Simulation summary

Task: estimate the PET-OMAD-S (machine-learned potential) result for Si₂CN₄ in Aea2, #41.
Answer: mean atomic volume 13.4 A^3/atom

Q: What does PBEsol give for gold tin telluride (Au₂SnTe₃) in Imm2, #44?
A: The mean atomic volume is 31.9 A^3/atom.

Q: What does PET-OMat-S (machine-learned potential) give for FePt2Ni in Pmmm?
A: The mean atomic volume is 13.2 A^3/atom.

Task: estimate the MACE-MPA-0 (machine-learned potential) result for the Sr-La-Sn compound SrLaSn₈ in Amm2, #38.
Answer: mean atomic volume 28.6 A^3/atom

Task: estimate the PET-OMAD-S (machine-learned potential) result for AgCu2Sn in P21/m.
Answer: mean atomic volume 15.3 A^3/atom

Q: What does r²SCAN give for lanthanum rhodium silicide (LaRhSi₃) in I4mm, #107?
A: The mean atomic volume is 18.0 A^3/atom.

Q: What does PBE+D3(BJ) give for W₃S₅Se in Cm, #8?
A: The mean atomic volume is 17.8 A^3/atom.

Task: estimate the PET-OMat-S (machine-learned potential) result for the In-Mo compound In₇Mo in Im3̄m, #229 (remark: not the ground state).
Answer: mean atomic volume 24.2 A^3/atom

Q: What does MACE-MPA-0+D3(BJ) (machine-learned potential) give for BaHgO2 in R-3m?
A: The mean atomic volume is 24.2 A^3/atom.
Experiment gives BaHgO2 (P6322) a volume of 20.59 Å³/atom (diffraction).

Task: estimate the MACE-MPA-0 (machine-learned potential) result for cadmium mercury iridium oxide (CdHgIr₂O₆) in Amm2, #38.
Answer: mean atomic volume 12.2 A^3/atom

Task: estimate the PET-OMat-S (machine-learned potential) result for FeNi3B4 in Pm.
Answer: mean atomic volume 8.0 A^3/atom

Q: What does PET-MAD-S 1.6 (machine-learned potential) give for the Ru-Cu-Al compound Ru₂CuAl₆ in C2/m, #12?
A: The mean atomic volume is 13.8 A^3/atom.

Q: What does SevenNet-0 (machine-learned potential) give for In₂Ga₄ScAlO₁₂ in P1, #1?
A: The mean atomic volume is 12.0 A^3/atom.

Task: estimate the PBEsol result for In2Ga3As4Sb in R3m.
Answer: mean atomic volume 26.1 A^3/atom

Task: estimate the MACE-MPA-0 (machine-learned potential) result for W3ZrGeSi4 in Cm.
Answer: mean atomic volume 15.0 A^3/atom

Q: What does r²SCAN give for GeScBiTe₄ in I4̄m2, #119?
A: The mean atomic volume is 31.8 A^3/atom.

Task: estimate the MACE-MPA-0+D3(BJ) (machine-learned potential) result for copper indium aluminum oxide (Cu₂InAlO₄) in C2/m, #12.
Answer: mean atomic volume 12.0 A^3/atom

Task: estimate the CHGNet 0.3.0 (machine-learned potential) result for the Ni-Fe compound NiFe in P2/m, #10.
Answer: mean atomic volume 11.2 A^3/atom
In the lab, NiFe (P4/mmm) shows a volume of 11.49 Å³/atom (diffraction).

Q: What does rev-vdW-DF2 give for SnBiSbTe₄ in R3m, #160?
A: The mean atomic volume is 33.4 A^3/atom.

Task: estimate the LDA result for GeSb2Te4 in R3m.
Answer: mean atomic volume 29.8 A^3/atom

Task: estimate the PET-OMat-S (machine-learned potential) result for In₃Al₂GaAs₃Sb₃ in P31m, #157.
Answer: mean atomic volume 29.9 A^3/atom

Task: estimate the MACE-MPA-0 (machine-learned potential) result for delafossite CuInO2 in R-3m.
Answer: mean atomic volume 14.4 A^3/atom
When it is measured, the volume is 13.60 Å³/atom (diffraction).

Q: What does GFN1-xTB (tight binding) give for SnGe in Imm2?
A: The mean atomic volume is 28.3 A^3/atom.

Q: What does SevenNet-0 (machine-learned potential) give for spinel MgRh2O4 in Fd-3m?
A: The mean atomic volume is 11.6 A^3/atom.
When it is measured, the volume is 11.08 Å³/atom (diffraction).